Computed values

HSE03 predicts that V₅RuGe₂ [P4̄m2] has a V/N of 13.0 Å^3/atom.

HSE06 predicts that C5FeS5 [C2/c] (at 2 GPa) (remark: doubtful) has a conduction-band effective mass of 3.50 m₀.

rVV10 predicts that C₆H₂Cl₂O₄ [P2₁/c] (+1% biaxial strain in the (001) plane) (remark: doubtful: the cell isn't fully relaxed) has a V/N of 12.2 Å^3/atom. Measurements on unstrained C6H2Cl2O4 (P21/c) find a volume of 12.31 Å³/atom (100 K, diffraction).

HSE06 predicts that BaSrRu₂O₆ [Imm2] (+1.5% uniaxial strain along [001], other dimensions held) has a computed electronic band gap of 0.00 eV.

r2SCAN predicts that Ca2SeF2 [P-3m1] has a polycrystalline shear modulus in the Voigt-Reuss-Hill approximation of 38.39 GPa, a VRH Young's modulus of 96.27 GPa, a C11 of 102.3 GPa, a C12 of 35.97 GPa and a C13 of 46.51 GPa.

SG4 predicts that TiRhPtCu [Pmmm] (remark: without LO-TO splitting) has a top zone-centre optical mode of 240 cm^-1.

PBEsol+DMFT gives Hf₂Ni₂Zn₃ [C2/m] a largest lasting magnetic moment of any d shell in the paramagnetic regime of 0.046 μ_B, a maximum short-time (τ = 0) d-shell moment of 0.996 μ_B and a quasiparticle mass renormalisation of 1.067.

HSE06 predicts that Ba₂LaTaO₆ [R3̄] has a V/N of 16.1 Å^3/atom.